{"compound": "Li2TaNbO6", "space_group": "R3", "system": "neutral O vacancy (site 2 of 2), 40-atom cell, from the pure elements", "method": "GGA-PBE", "remark": "doubtful: it includes the strain energy of another functional's geometry", "E_form [eV]": 6.39}
{"compound": "monoclinic In2Ga4Se3S3", "space_group": "Cm", "method": "r2SCAN+D3(BJ)", "E_f [eV per atom]": -0.71}
{"compound": "SnGeO4", "space_group": "Cmmm", "system": "(010) surface, 13.1 Å film", "method": "GGA-PBE", "calculated minimum direct energy gap [eV]": 1.059}
{"compound": "trigonal NiAgCu2 (10-10)", "space_group": "P-3m1", "system": "9.2 Å thick film", "method": "DFT-LDA", "work function φ [eV]": 5.04}
{"compound": "cubic GeTe", "space_group": "Fm-3m", "method": "DFT-LDA", "mean atomic volume [Å³/atom]": 25.4, "lab value": "volume = 27.16 Å³/atom (diffraction)"}
{"compound": "trigonal ZnNiTe2 (10-10)", "space_group": "P-3m1", "system": "14.6 Å thick film", "method": "GGA-PBEsol", "average nearest-neighbor distance [Å]": 2.629, "z_max − z_min of the slab's atomic positions [Å]": 13.43, "separation of the closest pair of atoms [Å]": 2.593}
{"compound": "HfTiO4", "space_group": "P21212", "system": "(010) surface, 10.1 Å film", "method": "rVV10", "calculated energy band gap [eV]": 2.78, "lab value": "HfTiO4 (orthorhombic, Pbcn): optical gap = 3.42 eV (nanostructure, nanocrystalline sputtered film, allowed indirect transition, optical transmission)"}
{"compound": "TiO2", "system": "(110) thin film, around 10 Å in thickness", "method": "GGA-PBEsol", "E_vac − E_CBM [eV]": 5.98}
{"compound": "AlP", "system": "(110) thin film, thickness ≈ 8 Å, As substituted for the outermost P", "method": "r2SCAN+D4", "calculated minimum direct energy gap [eV]": 1.986}
{"compound": "SiSn", "space_group": "F-43m", "system": "neutral Sn vacancy, 32-atom cell", "method": "GGA-PBEsol", "average displacement of first-nearest-neighbor atoms away from the defect site [Å]": -0.711, "largest atomic shift in the host crystal [Å]": 0.711}
{"compound": "monoclinic IrNi3Ge2Si2", "space_group": "Pm", "method": "PET-OMat-S (machine-learned potential)", "mean atomic volume [Å³/atom]": 13.6}
{"compound": "CuPt-ordered GaAlAs2", "space_group": "R3m", "method": "MS2", "calculated minimum direct energy gap [eV]": 1.280}
{"compound": "hexagonal RuIr", "space_group": "P-6m2", "method": "GGA-PBEsol", "E_f [eV per atom]": -0.04}
{"compound": "orthorhombic Fe8Co4Ni3Pd", "space_group": "Pmm2", "method": "EAM (force field)", "bulk modulus B_0 [GPa]": 142}
{"compound": "TaMoS4", "space_group": "P-6m2", "system": "neutral Mo vacancy, 24-atom cell", "method": "optB86b-vdW", "remark": "doubtful", "near-Fermi-level density of states (DOS, window half-width ≈ 0.4 eV) [states/eV per atom]": 0.685}
{"compound": "α-Sn", "space_group": "Fd-3m", "method": "GGA-PBEsol", "mean atomic volume [Å³/atom]": 35.1, "lab value": "volume = 34.19 Å³/atom (diffraction)"}
{"compound": "monoclinic Ti3TaNi2Al6", "space_group": "P2/m", "method": "SevenNet-0 (machine-learned potential)", "bulk modulus B_0 [GPa]": 148}
{"compound": "orthorhombic LaTaO4 (010)", "system": "22.5 Å thick film", "method": "MACE-MPA-0+D3(BJ) (machine-learned potential)", "γ_surf [J/m2]": 0.99}
{"compound": "monoclinic Ti3Zr3N4", "space_group": "Cm", "method": "PET-OMat-S (machine-learned potential)", "mean atomic volume [Å³/atom]": 13.2}
{"compound": "antifluorite Mg2Pb (111)", "system": "12.0 Å thick film", "method": "GGA-PBEsol", "near-Fermi-level density of states (DOS, window half-width ≈ 0.2 eV) [states/eV per atom]": 0.078}
{"compound": "rhombohedral Al2CTe (11-20)", "space_group": "R3m", "system": "5.4 Å thick film", "method": "PBE+D3(BJ)", "ionization potential [eV]": 4.33}
{"compound": "HfZrN", "space_group": "Cmmm", "system": "(100) surface, 11.2 Å film", "method": "r²SCAN", "γ_surf [J/m2]": 2.26}
{"compound": "rhombohedral Zr2CN (10-10)", "space_group": "R-3m", "system": "3.8 Å thick film", "method": "GGA-PBE", "near-Fermi-level density of states (DOS, window half-width ≈ 0.2 eV) [states/eV per atom]": 0.330}
{"compound": "monoclinic Ti2GeSi3 (001)", "space_group": "P2/c", "system": "4.3 Å thick film", "method": "GGA-PBE", "remark": "doubtful: it includes the strain energy of another functional's geometry", "γ_surf [J/m2]": 1.65}